Computed values

[PBEsol] mercury sulfide [R3m], in the CdS lattice: modulus of rigidity (Hill average) = 14.16 GPa, polycrystalline Young's modulus (Hill) = 39.72 GPa, c11 = 89.21 GPa, c12 = 61.91 GPa, c13 = 53.32 GPa, c33 = 98.53 GPa
[SevenNet-l3i5 (machine-learned potential)] Nb5Mo4Co [P4/mmm]: modulus of rigidity (Hill average) = 35.81 GPa, polycrystalline Young's modulus (Hill) = 101.8 GPa, c11 = 267.0 GPa, c12 = 192.9 GPa, c13 = 189.9 GPa, c33 = 270.4 GPa
[MACE-MPA-0 (machine-learned potential)] MgSnS3 [C2/c]: modulus of rigidity (Hill average) = 20.55 GPa, polycrystalline Young's modulus (Hill) = 53.46 GPa, Poisson's ratio (Voigt–Reuss–Hill average) = 0.301, isotropic aggregate VP = 4.609 km/s, S-wave velocity of the polycrystalline material = 2.460 km/s, Debye characteristic temperature from elastic data = 286.1 K
[PBEsol] LiAgScAlS4 [I-4], in the LiAgAlGaS4 lattice: modulus of rigidity (Hill average) = 10.13 GPa, polycrystalline Young's modulus (Hill) = 28.90 GPa, c11 = 77.83 GPa, c12 = 66.06 GPa, c13 = 60.51 GPa
[EAM (force field)] Ag5Cu [P4/mmm]: modulus of rigidity (Hill average) = 32.85 GPa, polycrystalline Young's modulus (Hill) = 89.63 GPa, c11 = 167.2 GPa, c12 = 67.33 GPa, c13 = 98.63 GPa, c33 = 126.8 GPa
[SevenNet-0 (machine-learned potential)] Y3Ni2CuAl3 [P-62m]: modulus of rigidity (Hill average) = 23.27 GPa, polycrystalline Young's modulus (Hill) = 64.11 GPa, c11 = 115.3 GPa, c12 = 68.16 GPa, c13 = 79.28 GPa, c33 = 102.4 GPa
[r2SCAN] VAu3 [Pm-3m] (remark: doubtful): modulus of rigidity (Hill average) = 22.26 GPa, polycrystalline Young's modulus (Hill) = 63.21 GPa, Poisson's ratio (Voigt–Reuss–Hill average) = 0.420, isotropic aggregate VP = 3.215 km/s, S-wave velocity of the polycrystalline material = 1.195 km/s, Debye characteristic temperature from elastic data = 156.8 K
[MACE-MPA-0 (machine-learned potential)] IrCo2AgAl4 [C2/m], C2/m configuration: modulus of rigidity (Hill average) = 57.63 GPa, polycrystalline Young's modulus (Hill) = 154.4 GPa, ω_max(Γ) of the simulation cell = 344.4 cm^-1, total energy with respect to the R-3m-ordered phase = -3.901 meV per atom, Poisson's ratio (Voigt–Reuss–Hill average) = 0.340, isotropic aggregate VP = 5.377 km/s
[MACE-MPA-0 (machine-learned potential)] RhSbTe [Pmn21]: modulus of rigidity (Hill average) = 51.48 GPa, polycrystalline Young's modulus (Hill) = 131.8 GPa, Poisson's ratio (Voigt–Reuss–Hill average) = 0.280, isotropic aggregate VP = 4.507 km/s, S-wave velocity of the polycrystalline material = 2.490 km/s, Debye characteristic temperature from elastic data = 288.4 K
[SevenNet-0 (machine-learned potential)] TaMoIr2Co4 [Amm2]: modulus of rigidity (Hill average) = 52.72 GPa, polycrystalline Young's modulus (Hill) = 146.8 GPa, Poisson's ratio (Voigt–Reuss–Hill average) = 0.392, isotropic aggregate VP = 4.563 km/s, S-wave velocity of the polycrystalline material = 1.923 km/s, Debye characteristic temperature from elastic data = 274.9 K
[PBEsol] La2Zr2O7 [C2/m]: modulus of rigidity (Hill average) = 22.62 GPa, polycrystalline Young's modulus (Hill) = 63.06 GPa, Poisson's ratio (Voigt–Reuss–Hill average) = 0.394, isotropic aggregate VP = 5.173 km/s, S-wave velocity of the polycrystalline material = 2.165 km/s; vs measured: La2Zr2O7 (Fd-3m): Young's modulus 239 GPa (powder), longitudinal speed of sound 6.371 km/s (polycrystal, 98.75% dense, ultrasonic reflection), transverse speed of sound 3.72 km/s (polycrystal, 98.75% dense, ultrasonic reflection); La2Zr2O7 (pyrochlore, Fd-3m): shear modulus 94.2 GPa (ceramic, 298 K, fully dense value, ultrasonic pulse-echo), Poisson's ratio 0.268 (298 K, ultrasonic pulse-echo)
[PBEsol] NiMn2TiO6 [R3]: modulus of rigidity (Hill average) = 66.93 GPa, polycrystalline Young's modulus (Hill) = 180.6 GPa, c11 = 309.9 GPa, c12 = 161.7 GPa, c13 = 142.9 GPa, c33 = 284.0 GPa
[MEAM (force field)] Fe2Mn [Immm] (remark: not the ground state): modulus of rigidity (Hill average) = 43.48 GPa, polycrystalline Young's modulus (Hill) = 118.8 GPa, Poisson's ratio (Voigt–Reuss–Hill average) = 0.366, isotropic aggregate VP = 5.174 km/s, S-wave velocity of the polycrystalline material = 2.379 km/s, Debye characteristic temperature from elastic data = 348.5 K
[PET-OMat-S (machine-learned potential)] Nb5WCo4 [P4/mmm], in the Nb5WMo4 lattice: modulus of rigidity (Hill average) = 45.16 GPa, polycrystalline Young's modulus (Hill) = 124.0 GPa, c11 = 224.0 GPa, c12 = 132.8 GPa, c13 = 137.2 GPa, c33 = 201.5 GPa
[PET-MAD-S 1.6 (machine-learned potential)] Mg2HfZrRh2Ga2 [Fmm2]: modulus of rigidity (Hill average) = 45.00 GPa, polycrystalline Young's modulus (Hill) = 116.5 GPa, ω_max(Γ) of the simulation cell = 303.0 cm^-1, energy measured from that of the P-4m2 ordering with an unlike-pair fraction of 100% = 16.10 meV per atom, Poisson's ratio (Voigt–Reuss–Hill average) = 0.294, isotropic aggregate VP = 4.404 km/s
[MACE-MPA-0 (machine-learned potential)] Al6NP4As [P3m1]: modulus of rigidity (Hill average) = 36.76 GPa, polycrystalline Young's modulus (Hill) = 97.53 GPa, c11 = 134.2 GPa, c12 = 71.07 GPa, c13 = 62.15 GPa, c33 = 191.5 GPa
[PET-OMat-S (machine-learned potential)] CuCoSnTe4 [Imma]: modulus of rigidity (Hill average) = 22.84 GPa, polycrystalline Young's modulus (Hill) = 60.18 GPa, Poisson's ratio (Voigt–Reuss–Hill average) = 0.317, isotropic aggregate VP = 3.563 km/s, S-wave velocity of the polycrystalline material = 1.843 km/s, Debye characteristic temperature from elastic data = 206.0 K
[PET-OMat-S (machine-learned potential)] Y4AlS3 [I4/mmm]: modulus of rigidity (Hill average) = 43.47 GPa, polycrystalline Young's modulus (Hill) = 109.3 GPa, c11 = 174.6 GPa, c12 = 24.42 GPa, c13 = 24.08 GPa, c33 = 181.1 GPa
[rev-vdW-DF2] SiSb4Se7 [P-3m1]: modulus of rigidity (Hill average) = 26.04 GPa, polycrystalline Young's modulus (Hill) = 63.94 GPa, c11 = 92.08 GPa, c12 = 23.10 GPa, c13 = 23.51 GPa, c33 = 46.20 GPa
[MACE-MPA-0 (machine-learned potential)] Cr7Ru [I4/mmm]: modulus of rigidity (Hill average) = 115.7 GPa, polycrystalline Young's modulus (Hill) = 292.9 GPa, c11 = 357.8 GPa, c12 = 146.2 GPa, c13 = 124.2 GPa, c33 = 373.3 GPa
[MACE-MPA-0 (machine-learned potential)] TaNbCo4 [F-43m]: modulus of rigidity (Hill average) = 77.15 GPa, polycrystalline Young's modulus (Hill) = 209.1 GPa, c11 = 331.0 GPa, c12 = 195.2 GPa, c44 = 84.03 GPa, Poisson's ratio (Voigt–Reuss–Hill average) = 0.355
[PET-OMAD-S (machine-learned potential)] In2Sc3GaN6 [Pm]: modulus of rigidity (Hill average) = 106.7 GPa, polycrystalline Young's modulus (Hill) = 269.2 GPa, Poisson's ratio (Voigt–Reuss–Hill average) = 0.261, isotropic aggregate VP = 7.234 km/s, S-wave velocity of the polycrystalline material = 4.112 km/s, Debye characteristic temperature from elastic data = 605.3 K
[MACE-MPA-0+D3(BJ) (machine-learned potential)] Ag2CdSiSe4 [Pmn21]: modulus of rigidity (Hill average) = 9.79 GPa, polycrystalline Young's modulus (Hill) = 27.55 GPa, Poisson's ratio (Voigt–Reuss–Hill average) = 0.407, isotropic aggregate VP = 3.370 km/s, S-wave velocity of the polycrystalline material = 1.334 km/s, Debye characteristic temperature from elastic data = 153.2 K
[SevenNet-0 (machine-learned potential)] Pd2Co3Ni2 [R3m]: modulus of rigidity (Hill average) = 59.96 GPa, polycrystalline Young's modulus (Hill) = 165.0 GPa, c11 = 345.0 GPa, c12 = 194.4 GPa, c13 = 135.3 GPa, c33 = 378.1 GPa